Calculated properties

hybrid DFT (HSE06) run on RbSeO4 (space group #2), constrained to the KSeO4 lattice finished: computed minimum direct band gap = 5.534 eV
r2SCAN+D3(BJ) run on carbon ditelluride (space group #136) finished: computed minimum direct band gap = 1.686 eV
LC-ωPBE run on selenium (space group #15) (remark: doubtful: the cell may not be fully relaxed) finished: computed minimum direct band gap = 6.783 eV; vs measured: Se (P3221): smallest direct gap = 1.95 eV (at an unstated temperature)
WC run on CuGaSi2O6 (space group #146), at 5 GPa finished: computed minimum direct band gap = 0.647 eV
mBJ run on ordered Cd0.2Zn0.8Se0.6Te0.4 (space group #8), (001) biaxial strain, ε_∥ = +1.6%, ε_⊥ = 0 finished: computed minimum direct band gap = 1.881 eV
CAM-B3LYP run on Ba2ZrPdO6 (space group Fm-3m) finished: computed minimum direct band gap = 5.967 eV
MS0 run on BaAu2HfSe4 (space group I222) finished: computed minimum direct band gap = 1.713 eV
DFT (PBEsol) run on Mg2AsN3 (space group Cmc21), +1.12% shear strain between [100] and [001] finished: computed minimum direct band gap = 2.752 eV
DD-r2SCANH run on tin disulfide (space group #227), strained +2.4% in shear between [001] and [110] finished: computed minimum direct band gap = 2.428 eV; vs measured: unstrained SnS2 (P-3m1): smallest direct gap = 2.88 eV (optical measurement)
DFT (LDA) run on YF3 (space group Pmmn) finished: computed minimum direct band gap = 6.739 eV
hybrid DFT (HSE06) run on MgPb2Sn2Se5 (space group R3m) finished: computed minimum direct band gap = 0.422 eV
HSE06+D3(BJ) run on carbon diselenide (space group #136), at 1.5 GPa finished: computed minimum direct band gap = 2.563 eV
GW (G₀W₀@PBE) run on YAgO2 (space group #194) finished: computed minimum direct band gap = 4.287 eV
HSE12 run on seleninyl fluoride (space group #11) finished: computed minimum direct band gap = 6.230 eV
hybrid DFT (HSE06) run on Lu3Cu3SeS5 (space group #157) finished: computed minimum direct band gap = 3.030 eV, direction-averaged hole mass m_h (harmonic mean) = 0.955 mₑ
DFT (PBEsol) run on Ba3ZrTi2O9 (space group Amm2), -0.5% biaxial strain in the (001) plane finished: computed minimum direct band gap = 2.180 eV